DFT results

With MACE-MPA-0+D3(BJ) (machine-learned potential), we obtain for the (100) face of tetragonal rutile SnO₂ (film thickness 9.5 Å) a surface energy of 1.48 J/m^2.
With r²SCAN, we obtain for neutral V_In (4-fold site) in In₂CS (space group P3m1, trigonal) (supercell size: 36 atoms) (remark: doubtful: the moment doesn't fit the electron count, so bands are partly filled on this k-mesh) a cell spin magnetic moment of 1.222 Bohr magnetons and a maximum local spin moment of 0.662 Bohr magnetons.
Calculations on LaScO₃ (space group R3̄c, rhombohedral) with optB88-vdW yield a hole effective mass mh* harmonically averaged over directions of 0.836 mₑ.
With DFT-LDA, we obtain for the (11-20) surface of InGaZnO4 (space group R3m) (8.2 Å film) a VBM depth below vacuum of 6.34 eV.
With optB88-vdW, we obtain for Hf_V in VTiSi₂ (space group Cmmm, orthorhombic) (site fraction 1/8) a density of states N(E) averaged over approximately EF ± 0.4 eV of 0.707 states/eV per atom.
With GGA-PBE, we obtain for neutral V_W (site 2 of 2) in MgZnW₂O₈ (space group P2, monoclinic) (supercell size: 24 atoms) an average nearest-neighbor outward relaxation at the defect site of -0.202 Å and a maximum host-atom displacement of 1.688 Å.
Calculations on H4CdZnO4 (space group P2/m) with PBEsol+D3 yield a calculated bandgap of 1.89 eV.
Calculations on the (100) face of rutile-type ZrO₂ (film thickness 9.7 Å) with r²SCAN yield a surface energy of 1.32 J/m^2. In the lab, ZrO2 (monoclinic, P21/c) shows a mean surface energy of 3.4 J/m² (surface enthalpy, anhydrous surface, averaged over facets, calorimetry on nanoparticles).
With r²SCAN, we obtain for the (010) face of TaNbO₅ (space group Cm, monoclinic) (film thickness 3.9 Å) a conduction band minimum below the vacuum level of 3.95 eV.
Calculations on a nanosheet of Ca₂FeO₃Cl (space group P4/nmm, tetragonal) (2-layer) with PBE+D3(BJ) yield a mean nearest-neighbour (NN) spacing of 2.181 Å, a vertical distance between the top and bottom atoms of 25.55 Å and an average layer spacing d_avg of 13.75 Å.
Calculations on the (010) face of Th₂SiGe (space group Pmc2₁, orthorhombic) (film thickness 17.6 Å) with r2SCAN+rVV10 yield a density of states N(E) averaged over approximately EF ± 0.2 eV of 0.712 states/eV per atom.
With PET-OMat-S (machine-learned potential), we obtain for B2 CoAl (space group Pm-3m) a compression modulus of 176 GPa. Experimentally, it has a bulk modulus of 162 GPa.
Calculations on In_Si in willemite-II Si₃N₄ (16.7% In-doped) with DFT-LDA (remark: doubtful: the moment doesn't fit the electron count, so bands are partly filled on this k-mesh) yield a cell spin magnetic moment of 0.857 Bohr magnetons and a maximum local spin moment of 0.097 Bohr magnetons.
With revPBE, we obtain for the (111) surface of L12 Pd3Fe (space group Pm-3m) (8.8 Å film) a net spin moment of 1.05 μB/atom.
With LAK, we obtain for the (112̄0) face of wurtzite BP (film thickness 14.4 Å) a calculated bandgap of 1.14 eV. Experiment gives bulk BP (F-43m) a band gap of 2.0 eV (300 K).
Calculations on a sheet of Sb2Te3 (space group R-3m) (3 layers) with r²SCAN yield a hole effective mass mh* harmonically averaged over directions of 0.111 mₑ.